First-principles data

Task: estimate the hybrid DFT (HSE06) result for ordered Mg0.2Cd0.8Te (R3m) (+2.25% uniaxial strain along [1-100]).
Answer: computed lowest direct band-gap energy E_dir 1.631 eV, elastic strain energy 2.258 meV per atom and σ (uniaxial, tension positive) 0.934 GPa

Task: estimate the DFT (r2SCAN) result for Be2HgZn3Te6 (beryllium mercury zinc telluride) (P3m1) (remark: without LO-TO splitting).
Answer: highest Γ-point phonon frequency 481 1/cm

Q: What does GW (G0W0@r2SCAN) give for ZnTe (P6422) (-2.4% uniaxial strain along [1-100], other dimensions held)?
A: The computed bandgap is 1.46 eV.
Measurements on unstrained ZnTe (F-43m) find a band gap of 2.39 eV (2 K).

Q: What does optPBE-vdW give for InGa3As3Sb (Pm)?
A: The G_VRH is 28.58 GPa, the polycrystalline Young's modulus (Hill) is 71.88 GPa, the Hill-averaged Poisson ratio is 0.258, the Vickers hardness H_V from an empirical formula is 4.315 GPa, the polycrystalline longitudinal elastic wave velocity v_l is 4.133 km/s and the transverse wave speed c_T in a polycrystalline solid is 2.362 km/s.

Q: What does DFT-PBEsol give for LaAlB2O6 (R-3)?
A: The Θ_D (elastic) is 549.4 K.

Task: estimate the LDA (VWN) result for L12 ZrRh3 (+3.6% biaxial strain in the (111) plane, other dimensions held).
Answer: DOS near E_F (about ±0.2 eV) 1.028 states/eV per atom and average v_F 3.866 10⁵ m/s

Q: What does rev-vdW-DF2 give for CdP2 (cadmium phosphide) (Pna2_1)?
A: The V/N is 23.9 Å^3/atom.
Experiment gives CdP2 (Pna21) a volume of 23.07 Å³/atom (diffraction).

Task: estimate the hybrid DFT (HSE06) result for Pt7Sb (platinum antimonide) (Fm-3m).
Answer: V/N 15.7 Å^3/atom